Calculated properties

| formula | space group | case | method | remark | result | measured |
|---|---|---|---|---|---|---|
| Ti2Zr4WHfN8 | I4/mmm, tetragonal | - | PET-OMat-S (machine-learned potential) | - | atomic volume 11.3 A^3/atom | - |
| SnGeSe4 | P-3m1 | Ga substituting for Sn, 1 in 4 | PBE+D3(BJ) | - | energy of substitution 0.27 eV | - |
| rutile-type iridium(IV) oxide | - | Fe_Ir, 1-in-8 replacement | DFT-PBE | - | spin polarization ratio near the Fermi energy -2.15 % | - |
| (010)-oriented nickel monosilicide surface | Pmmn, orthorhombic | d_slab = 11.5 Å | DFT-PBE | - | D(E) averaged from about 0.2 eV below to about 0.2 eV above EF 0.348 states/eV per atom | - |
| Ge2SiN4 | I-42d, tetragonal | - | DFT (r2SCAN) | - | unit-cell parameter a 6.726 Å; unit cell dimension c 6.613 Å | - |
| Ge5HfN8 | I-4, tetragonal | Sb_Ge (site 2 of 2), 1-in-10 replacement | DFT-PBE | doubtful | net μ_spin per cell 0.409 Bohr magnetons; maximum spin magnetic moment on a single atom 0.062 Bohr magnetons | - |
| (11-20)-oriented ferroelectric lithium metatantalate surface | R3c, rhombohedral | d_slab = 7.7 Å | DFT-PBE | doubtful: it includes the strain energy of another functional's geometry | surface energy 1.33 J m-2 | - |
| BaSrScTaO6 | F-43m | - | DFT-PBEsol | - | unit-cell parameter a 8.143 Å | - |
| Zn8CdMgSe10 | Pm, monoclinic | - | DFT (LDA) | - | CBM effective mass 0.09 mₑ | - |
| Hg2Cd3S4Se | Cm, monoclinic | neutral Se_S (site 3 of 4), relative to the pure elements, supercell of 30 atoms | PBE+D4 | doubtful: it includes the strain energy of another functional's geometry | formation energy E_f 0.18 eV | - |
| ZB gallium monoarsenide | - | - | DFT-PBEsol | doubtful: it includes the strain energy of another functional's geometry | formation enthalpy -0.32 eV atom⁻¹ | formation enthalpy = -17 kcal/mol (298 K) |
| zinc-blende gallium mononitride | - | - | SevenNet-l3i5+D3(BJ) (machine-learned potential) | - | longitudinal sound speed in the polycrystalline material 7.016 km s⁻¹; transverse acoustic velocity vT in polycrystalline form 3.836 km s⁻¹; Debye temperature from elastic constants 563.8 K | GaN (P63mc): transverse speed of sound = 4.44 km/s (from the single-crystal elastic constants); GaN (wurtzite, P63mc): longitudinal speed of sound = 8 km/s, Debye temperature = 600 K |
| W3Mo | Immm | (010) surface, 8.9 Å film | DFT-PBEsol | - | average nearest-neighbor distance ⟨dNN⟩ 2.665 Å; separation of the film's two opposite outermost atomic planes 6.549 Å; min. internuclear distance 2.657 Å | - |
| ZnMnPCl | R3m, rhombohedral | freestanding sheet, 1L | PBE+D3(BJ) | not the ground state; doubtful | vacuum work function 4.57 eV | - |
| Zn2As3I | C2/c, monoclinic | - | MS2 | - | computed band gap 1.25 eV | - |
| Mn2ZrSnO6 | R3 | - | PBE+U | - | maximum spin magnetic moment on a single atom 4.625 Bohr magnetons | - |